DFT results

Task: estimate the RPBE result for the O8Ti3Zn2(0001) surface in No. 166 (14.1 Å thick film).
Answer: calculated E_gap 2.3 eV

Task: estimate the PBE result for a neutral N interstitial in ScIn2AlN4 in C2/m (32-atom cell).
Answer: net spin magnetic moment per cell 1 μB and max. atomic spin moment ms 0.311 μB

Task: estimate the r²SCAN result for a (010) film of TiVS2 (about 12 Å thick (on the ordered crystal's own axes), with Hf for the outermost Ti).
Answer: work function 3.7 eV

Q: What does r²SCAN give for the (110) surface of CaB6 in Pm-3m (14.7 Å film)?
A: The average nearest-neighbor distance ⟨dNN⟩ is 1.857 angstrom, the separation of the film's two opposite outermost atomic planes is 13.42 angstrom and the shortest interatomic distance d_min is 1.636 angstrom.

Q: What does PET-OMat-S (machine-learned potential) give for FeCoPtNi9 in P3m1?
A: The G_VRH is 90.66 GPa, the VRH-averaged elastic modulus E is 234.4 GPa, the maximum zone-centre phonon frequency ω_max of the modelled cell is 285.5 1/cm, the enthalpy of mixing ΔH_mix from the P-3m1 end members Fe2PtNi9 and Co2PtNi9 is 0.788 meV per atom, the Poisson's ratio from the Hill-averaged bulk and shear moduli is 0.293 and the polycrystalline P-wave velocity is 5.502 km s⁻¹.

Task: estimate the PBEsol result for a neutral Ni-on-Cu antisite in Ag3CuNi2Sn2 in Amm2 (32-atom cell).
Answer: mean radial displacement of the defect's first coordination shell (positive outward) -0.060 angstrom and displacement d_max of the most displaced host atom 0.498 angstrom

Q: What does r2SCAN+D3(BJ) give for a freestanding sheet of In4SSeTe2 in No. 8 (number of layers: 2)?
A: The hole effective mass (harmonic mean over directions) is 0.266 m0.

Q: What does LDA give for the β-N4Si3(0001) surface (7.3 Å thick film)?
A: The calculated smallest valence-to-conduction band gap at the same k-point is 1.855 eV.
Experiment gives bulk N4Si3 (c (cubic), Fd-3m) a band gap of 4.8 eV.

Q: What does r²SCAN give for NaLiTaNbO6 in R3 (remark: doubtful: it includes the strain energy of another functional's geometry)?
A: The enthalpy of mixing ΔH_mix from the R3 end members NaLiNb2O6 and NaLiTa2O6 is 1.302 meV per atom.

Task: estimate the PET-OMat-S (machine-learned potential) result for the InN3Sc2(110) surface in No. 139 (6.9 Å thick film).
Answer: E_surf 0.9 J/m²

Q: What does PBE give for ordered Al0.25Ga0.75H3 in No. 166?
A: The mass density is 2.076 g/cm³, the average nearest-neighbor distance ⟨dNN⟩ is 1.746 angstrom, the a is 6.553 angstrom, the c is 16.01 angstrom and the average distance between Al and its 6 nearest neighbours is 1.743 angstrom.

Q: What does LDA give for a Ta substitutional on W (site 1 of 3) in ordered WSe1.5Te0.5 in No. 8 (1 of 8 replaced) (remark: doubtful: it includes the strain energy of another functional's geometry)?
A: The substitutional energy is -0.8 eV.

Task: estimate the PBE result for WC-type NW.
Answer: a 2.862 angstrom, c 2.908 angstrom, mass density 15.93 g/cm³, average nearest-neighbor distance ⟨dNN⟩ 2.201 angstrom and shortest interatomic distance d_min 2.201 angstrom
Experimentally, it has a = 2.893, c = 2.826 Å (simple hexagonal, 298 K) and a density of 15940 kg/m³ (hexagonal).

Task: estimate the r²SCAN result for the (11-20) surface of Pb3C2Ge in P3m1 (6.0 Å film).
Answer: work function 3.7 eV

Q: What does PBE give for Li substituting for Zn in C15 MgZn2 in Fd-3m (1 in 16) (remark: doubtful)?
A: The substitutional energy is -0.3 eV.

Q: What does WC give for the cubic CTi(001) surface (8.6 Å thick film) (remark: doubtful: it includes the strain energy of another functional's geometry)?
A: The E_surf is 1.9 J/m².
When CTi (Fm-3m) is measured, the mean surface energy is 1.19 J/m² (polycrystal).

Task: estimate the PW91 result for a Mn substitutional on Cu in Al2Cu in No. 164 (1 of 9 replaced).
Answer: spin polarisation of the electronic states near the Fermi level -21.54 %, net spin magnetic moment per cell 2.591 μB and max. atomic spin moment ms 2.608 μB

Q: What does rev-vdW-DF2 give for a freestanding sheet of alpha-GeSe in No. 62 (1-layer-thick film) (remark: doubtful)?
A: The cleaving energy is 0.5 J/m².

Q: What does HSE06@PBE give for the O4SiZr(100) surface in No. 119 (7.4 Å thick film)?
A: The ionization potential (IP) is 7.1 eV.

Task: estimate the LDA result for the Cu3Zn(11-20) surface in No. 166 (6.4 Å thick film).
Answer: average DOS within approximately ±0.2 eV of the Fermi level 0.370 states/eV per atom

Q: What does PBE give for pyrite-type IrTe2?
A: The volume is 23 Å3/atom.
Measurements on IrTe2 (C2) find a volume of 23.77 Å³/atom (100 K, diffraction).

Q: What does PBEsol give for Ge4Ni2PdPt in No. 6?
A: The average distance between Ge and its 8 nearest neighbours is 2.596 angstrom.

Task: estimate the SCAN result for W substituting for Nb (next to 6 C) in Nb4C3N in P-6m2 (25% W).
Answer: average DOS within approximately ±0.4 eV of the Fermi level 0.511 states/eV per atom

Q: What does PBE give for B2O7SrTiY in No. 146?
A: The magnetic moment is 0.1 μ_B/atom.

Q: What does PET-OMat-S (machine-learned potential) give for a neutral Pt vacancy in L12 MnPt3 in Pm-3m (32-atom cell, Mn-rich)?
A: The ΔEf is 1.2 eV.

Task: estimate the PBEsol result for GaAlNAs in P3m1.
Answer: ΔHf -0.3 eV per atom

Q: What does PBEsol give for In4GaSb3As2 in Cm?
A: The average distance between Sb and its 4 nearest neighbours is 2.771 angstrom and the average distance between As and its 4 nearest neighbours is 2.634 angstrom.

Task: estimate the PBEsol result for Sr3MgSe4 in Pm-3m (remark: doubtful).
Answer: average electronic part of the relative permittivity 6.438 and orientationally averaged refractive index in the long-wavelength limit 2.537

Q: What does HSE06@PBE give for a freestanding sheet of MoS5SeW2 in No. 8 (number of layers: 2)?
A: The calculated smallest valence-to-conduction band gap at the same k-point is 1.791 eV.

Q: What does MACE-MPA-0+D3(BJ) (machine-learned potential) give for GeO12Si4Zr in No. 21 (remark: doubtful: the cell and its end members may not have kept one structure)?
A: The enthalpy of mixing ΔH_mix from the C222 end members ZrSi2O6 and GeSi2O6 is 3.771 meV per atom.

Task: estimate the r²SCAN result for Au3Mo2Pt3 in No. 99.
Answer: average DOS within approximately ±0.4 eV of the Fermi level 1.479 states/eV per atom

Task: estimate the rev-vdW-DF2 result for a freestanding sheet of BrCoS in No. 59 (number of layers: 2).
Answer: average DOS within approximately ±0.2 eV of the Fermi level 0.303 states/eV per atom